MACE-MPA-0 (machine-learned potential) run on triclinic ordered Zn0.75Cd0.25Ge0.5Si0.5O3 in P1 finished: bulk modulus K = 206 GPa
MACE-MPA-0 (machine-learned potential) run on cubic TlAg in Pm-3m finished: bulk modulus K = 36 GPa
DFT-PBE run on Sn7Ge in P-43m finished: bulk modulus K = 38 GPa
DFT-PBEsol run on Th2AsP in P4/mmm finished: bulk modulus K = 111 GPa
MACE-MPA-0+D3(BJ) (machine-learned potential) run on orthorhombic Li2CdGeO4 in C2221 finished: bulk modulus K = 79 GPa
SevenNet-l3i5 (machine-learned potential) run on IrCoSi2 in P21 finished: bulk modulus K = 234 GPa
DFT-PBEsol run on Cd3ZnTeSe3 in R3m finished: bulk modulus K = 53 GPa
MACE-MPA-0 (machine-learned potential) run on monoclinic ordered ZrGe0.5Si1.5N4 in C2/m finished: bulk modulus K = 223 GPa
MACE-MPA-0 (machine-learned potential) run on triclinic Pb2BiSb3O6S6 in P1 (remark: doubtful: it relaxed to a cell whose proportions differ from the given one's by over 8%) finished: bulk modulus K = 32 GPa
PET-OMat-S (machine-learned potential) run on rhombohedral PbSnSTe in R3m finished: bulk modulus K = 34 GPa
PET-MAD-S 1.6 (machine-learned potential) run on rhombohedral ordered Ga0.5Al0.5As0.5Sb0.5 in R3m finished: bulk modulus K = 59 GPa
SevenNet-l3i5 (machine-learned potential) run on monoclinic ordered Ga0.8Al0.2As0.4P0.4Sb0.2 in Cm finished: bulk modulus K = 64 GPa
DFT-PBE run on tetragonal ordered MgSn0.5Si0.5P2 in I-4 finished: bulk modulus K = 64 GPa
DFT-PBEsol run on rhombohedral ordered LuAl0.5Ga0.5O3 in R3 finished: bulk modulus K = 162 GPa
EAM (force field) run on L12 AgAu3 finished: bulk modulus K = 156 GPa
PET-MAD-S 1.6 (machine-learned potential) run on HfZr7N8 in C2/m finished: bulk modulus K = 208 GPa
MACE-MPA-0 (machine-learned potential) run on triclinic Ta4Nb2CN2 in P1 finished: bulk modulus K = 279 GPa
DFT-PBEsol run on tetragonal YSc2InN4 in I-4m2 finished: bulk modulus K = 188 GPa
AM05 run on SiGe7 in P-43m finished: bulk modulus K = 69 GPa
PET-MAD-S 1.6+D3(BJ) (machine-learned potential) run on orthorhombic ordered BiSBr0.5Cl0.5 in Pmn21 finished: bulk modulus K = 24 GPa
PBE+D3(BJ) run on hexagonal MoSeTe in P63mc finished: bulk modulus K = 54 GPa
LDA+U run on cubic SrZrO3 in Pm-3m finished: bulk modulus K = 176 GPa [experiment: SrZrO3 (Pnma): bulk modulus 157 GPa (powder, quoted from McKnight et al. and Knight and Bull)]
PET-OMat-S+D3(BJ) (machine-learned potential) run on monoclinic ordered InP0.5As0.25Sb0.25 in Pm finished: bulk modulus K = 53 GPa
MACE-MPA-0 (machine-learned potential) run on Zn2Cd2SSeTe2 in Pmm2 finished: bulk modulus K = 44 GPa
PET-OMat-S (machine-learned potential) run on tetragonal ordered Ga0.8Al0.2As in I-4 finished: bulk modulus K = 61 GPa
DFT-PBEsol run on zircon thorium germanate finished: bulk modulus K = 166 GPa [experiment: bulk modulus 186 GPa (zircon)]
DFT (LDA) run on 3C-SiC in F-43m finished: bulk modulus K = 231 GPa [experiment: bulk modulus 224 GPa (β (cubic))]
PET-MAD-S 1.6 (machine-learned potential) run on TiMoWSnS8 in P-1 finished: bulk modulus K = 44 GPa
PET-MAD-S 1.6 (machine-learned potential) run on monoclinic Al6PAs5 in Pm finished: bulk modulus K = 70 GPa
DFT-PBE run on cubic indium nitride finished: bulk modulus K = 121 GPa [experiment: InN (P63mc): bulk modulus 126 GPa (powder)]
PET-MAD-S 1.6 (machine-learned potential) run on Cd2HgSeTe2 in P3m1 finished: bulk modulus K = 41 GPa
EAM (force field) run on orthorhombic Ni2TaCo6Al3 in Pmm2 finished: bulk modulus K = 133 GPa